Q: What does DFT (PBE) give for ordered In0.75Ga0.25Sb (#8) (remark: doubtful)?
A: The polycrystalline shear modulus in the Voigt-Reuss-Hill approximation is 19.79 GPa, the E_Hill is 50.59 GPa, the Poisson's ratio (Voigt–Reuss–Hill average) is 0.278, the H_V (empirical estimate) is 2.989 GPa, the isotropic aggregate V_P is 3.462 km s⁻¹ and the polycrystalline transverse sound velocity is 1.920 km s⁻¹.

Task: estimate the DFT (PBEsol) result for 3C-GeC (under biaxial strain of +2% in the (001) plane, other dimensions fixed).
Answer: one-third of the trace of the high-frequency dielectric tensor 8.261, zero-frequency electronic refractive index (directional average) 2.874 and birefringence n_∥ − n_⊥ relative to the optic axis -0.031

Q: What does AM05 give for Pb9Si7 (#8)?
A: The V/N is 31.5 Å³ per atom.

Task: estimate the SCAN result for HfZr2TiO8 (#25).
Answer: calculated band gap 2.68 eV

Task: estimate the DFT (PBE) result for FePd6Au (P4/mmm) (+0.5% biaxial strain in the (110) plane).
Answer: ε_⊥ (normal to the (110) plane) -0.445 %

Task: estimate the PBE+D3(BJ) result for Ga2SiTe (#156) (+2% (0001) biaxial strain).
Answer: ε_⊥ (normal to the (0001) plane) -0.634 %

Task: estimate the MACE-MPA-0 (machine-learned potential) result for Bi2TaSbO8 (#65).
Answer: energy relative to the Immm ordering -0.247 meV per atom

Q: What does DFT (PBEsol) give for Ga5AlP6 (#156)?
A: The m_h* (harmonic average over directions) is 0.258 m_e.

Q: What does MACE-MPA-0 (machine-learned potential) give for Mg2CdZnO4 (#99) (uniaxial [110] strain of +1.6%, laterally clamped)?
A: The lowest q = 0 optical phonon frequency ν_opt (minus sign if imaginary) is 79.29 cm^-1.

Task: estimate the DFT (PBE) result for HfTiSi2 (R-3m).
Answer: formation enthalpy -0.49 eV atom⁻¹

Q: What does MEAM (force field) give for Mn3Fe4Co (#12)?
A: The bulk modulus B is 171 GPa.

Q: What does PET-MAD-S 1.6 (machine-learned potential) give for In3PAsSb (#8)?
A: The V/N is 29.4 Å³ per atom.

Q: What does DFT (PBE) give for fluorite-type PtGa2 (+1.6% (001) biaxial strain)?
A: The DOS near E_F (about ±0.2 eV) is 0.427 states/eV per atom, the mean carrier speed at the Fermi energy is 9.662 10⁵ m/s, the strain energy is 2.305 meV per atom and the avg. in-plane stress (+ = tension) is 1.446 GPa.

Task: estimate the DFT (PBEsol) result for TiSi5N8 (#6).
Answer: formation enthalpy -1.24 eV atom⁻¹

Q: What does DFT (PBEsol) give for Cu2GaAlO4 (#164) (-3% (0001) biaxial strain)?
A: The V/N is 9.9 Å³ per atom.

Task: estimate the DFT (PBE) result for Sr2HfRuO6 (#123) (+1.5% (110) biaxial strain).
Answer: ε_⊥ (normal to the (110) plane) -0.666 %

Q: What does DFT (PBEsol) give for HfZr2V2N5 (#166) (under biaxial strain of +4.5% in the (11-20) plane, other dimensions fixed)?
A: The nearest-neighbor distance averaged over all atoms is 2.203 Å, the minimum distance from V to its nearest neighbors is 2.123 Å and the longest V–X distance (X = first-shell neighbor) is 2.325 Å.

Task: estimate the WC result for ordered AgGa0.5Al1.5 (#47) (under 3 GPa pressure).
Answer: DOS near E_F (about ±0.2 eV) 0.385 states/eV per atom

Q: What does PBE+D3(BJ) give for ordered Hf0.5Zr0.5Cl4 (#3)?
A: The unit-cell edge length a is 6.193 Å, the length of lattice vector b is 7.394 Å, the length of lattice vector c is 6.318 Å, the D_calc is 3.351 g/cm³, the nearest-neighbor distance averaged over all atoms is 2.386 Å and the conventional unit cell angle β is 108.6 deg.

Q: What does DFT (PBE) give for LaScSi2O7 (#5) (remark: doubtful)?
A: The m_h* (harmonic average over directions) is 2.098 m_e.

Q: What does DFT (PBE) give for AgMnAs (#129)?
A: The formation enthalpy is 0.09 eV atom⁻¹.

Task: estimate the HSE06@PBE result for InGaAlP3 (#44) (in the InGaAlAs3 lattice).
Answer: calculated minimum vertical band gap 1.577 eV

Q: What does PET-OMAD-S (machine-learned potential) give for PtPdHg2 (#12)?
A: The polycrystalline shear modulus in the Voigt-Reuss-Hill approximation is 31.96 GPa, the E_Hill is 89.14 GPa, the Poisson's ratio (Voigt–Reuss–Hill average) is 0.395, the isotropic aggregate V_P is 3.307 km s⁻¹, the polycrystalline transverse sound velocity is 1.380 km s⁻¹ and the θ_D from elastic constants is 179.4 K.

Task: estimate the HSE03 result for ordered Sc0.8Al0.2N (#71) (+3% (001) biaxial strain).
Answer: calculated band gap 1.05 eV

Q: What does DFT (PBEsol) give for B20 FeSi (-1% (111) biaxial strain) (remark: without LO-TO splitting)?
A: The top zone-centre optical mode is 494 cm^-1.
When unstrained FeSi (cubic B20, P213) is measured, the highest zone-centre phonon is 436 cm⁻¹ (Raman scattering).

Q: What does DFT (r2SCAN) give for a 2D form of ZrS2 (uniaxial Δa/a_0 = +4%, with a the shortest lattice vector)?
A: The E_vac − E_VBM is 6.77 eV.

Q: What does DFT (PBEsol) give for CuInF4 (#12) (-0.8% (001) biaxial strain) (remark: doubtful: the gap is so narrow that the bands may be crossed or inverted)?
A: The calculated band gap is 0.07 eV.

Task: estimate the DFT (PBEsol) result for Hf2VRh (#141).
Answer: DOS near E_F (about ±0.4 eV) 1.033 states/eV per atom

Q: What does DFT (PBE) give for SnGe2Se3 (#12)?
A: The V/N is 24.4 Å³ per atom.

Q: What does DFT (PBE) give for TaSbO5 (#6) (remark: without LO-TO splitting)?
A: The top zone-centre optical mode is 847 cm^-1.

Task: estimate the DFT-LDA result for YIr5 (P6/mmm) (remark: doubtful: it includes the strain energy of another functional's geometry).
Answer: formation enthalpy -0.22 eV atom⁻¹

Task: estimate the DFT (PBEsol) result for CaAl2Si2 (#99).
Answer: formation enthalpy -0.14 eV atom⁻¹